Simulation summary

[rSCAN] monoclinic AgMoP2S6 in P2/c, No. 13 (remark: doubtful: a missing or small moment may come from starting with too little spin, or none): theoretical E_gap = 0.00 eV
[B3PW91] orthorhombic Be3HgS3Se in Pmm2, No. 25: theoretical Eg (direct) = 3.174 eV
[PBEsol+DMFT] orthorhombic Co2NiPt in Pmma, No. 51, at 4 GPa: largest paramagnetic-state d-shell local moment at long times = 0.896 μB, maximum short-time (τ = 0) d-shell moment = 1.661 μB, quasiparticle mass enhancement = 2.226
[r²SCAN+D3(BJ)-ATM] monoclinic C6H4BrNO in P2_1/c, No. 14, at 4 GPa: cell volume per atom = 9.8 Å^3/atom [measured: C6H4BrNO (P21/c) at ambient pressure: volume = 12.52 Å³/atom (290 K, diffraction)]
[rMS-RPBEl] Y2Zr2Rh3 in R-3m, +1% biaxial strain in the (0001) plane: electronic density of states near the Fermi level (within about 0.2 eV) = 0.589 states/eV per atom
[r2SCAN] orthorhombic ordered Ga0.25In0.75N in Imm2, No. 44: cell volume per atom = 14.0 Å^3/atom
[rev-vdW-DF2] orthorhombic As2B3In3N4 in Amm2, No. 38: cell volume per atom = 16.7 Å^3/atom
[PBEsol] rhombohedral In2MgPd4Sm in R-3m, No. 166: mass density = 9.439 g/cm3, average nearest-neighbour interatomic distance = 2.741 Å, unit-cell parameter a = 4.586 Å, lattice constant c = 24.05 Å, mean Sm-site bond distance (CN = 14) = 3.181 Å